Li4LuSc3Te8 (space group #12); HISS+SOC; calculated band gap Eg: 1.24 eV
Ge2TiV5 (space group #115), at 12 GPa; DFT-PBEsol; calculated band gap Eg: 0.00 eV
HfSe8Ti2Zr, 2D sheet, +0.5% uniaxial strain in its plane, at right angles to a shortest lattice vector; N12-SX; calculated band gap Eg: 0.64 eV
TiSe2 (titanium diselenide) (space group #62); rev-vdW-DF2; calculated band gap Eg: 0.00 eV; vs measured: TiSe2 (1T, normal state (1x1x1), P-3m1): band gap 0.08 eV (300 K, ARPES)
AuBr4Tl (space group #12); r2SCAN+rVV10; calculated band gap Eg: 0.92 eV
Mo2O4Zn (space group #227), +0.75% uniaxial strain along [110]; DFT-PBEsol; calculated band gap Eg: 0.00 eV
Cu3AsS4 (space group P-43m), +3% uniaxial strain along [001]; DFT-PBEsol; calculated band gap Eg: 0.00 eV; vs measured: unstrained Cu3AsS4 (Pmn21): band gap 1.28 eV (powder, diffuse reflectance absorption edge)
AuCs4O2RbSe (space group #123); rSCAN; calculated band gap Eg: 1.42 eV
C4H20Cl6Ir2O6 (space group #2); HSE06+D3(BJ); calculated band gap Eg: 3.75 eV
AgCdNaSSe (space group #156), -1.5% uniaxial strain along [1-100]; DFT (LDA); calculated band gap Eg: 0.00 eV
Zr7W6O30 (space group P3); DFT-HSE06; calculated band gap Eg: 0.00 eV
CoB (cobalt monoboride) (space group #141), -1% biaxial strain in the (001) plane; DFT-HSE06; calculated band gap Eg: 0.00 eV; vs measured: unstrained CoB (Pnma): band gap 0 eV (a metal, no gap)
CH4N2Se (space group Pmc21), at 2 GPa; DD-r2SCANH; calculated band gap Eg: 5.06 eV
AgFe2SbTe4 (space group #39), -2.4% biaxial strain in the (001) plane; DFT-r2SCAN (remark: doubtful: it relaxed to a cell whose proportions differ from the given one's by over 8%); calculated band gap Eg: 0.11 eV
CaZnSiGeN4 (space group I-4), +1% biaxial strain in the (001) plane; DFT-PBEsol; calculated band gap Eg: 2.22 eV
Al2CSr4 (space group #141); DFT-r2SCAN; calculated band gap Eg: 0.00 eV
ScRu2BP (space group Cmcm); PBEsol+DMFT; calculated band gap Eg: 0.00 eV
alpha-selenium(IV) oxide, -1.2% uniaxial strain along [100]; GW (G0W0@r2SCAN); calculated band gap Eg: 5.44 eV
PtS10Sn4 (space group #12); GW (G0W0@r2SCAN); calculated band gap Eg: 2.33 eV
MgYNi4 (space group F-43m), +2% uniaxial strain along [110]; DFT-PBEsol; calculated band gap Eg: 0.00 eV
C14H16Ag2N6O8 (space group P-1); evGW@r2SCAN; calculated band gap Eg: 6.12 eV
orthorhombic iron tetraboride; WC; calculated band gap Eg: 0.00 eV; vs measured: band gap 0 eV (a metal, no gap)
Ba3Ni4O8Sr (space group #44), +1% uniaxial strain along [001]; DFT-HSE06; calculated band gap Eg: 2.88 eV
C4N5S3 (space group #2), +2% uniaxial strain along [010], other dimensions held; HSE12; calculated band gap Eg: 0.00 eV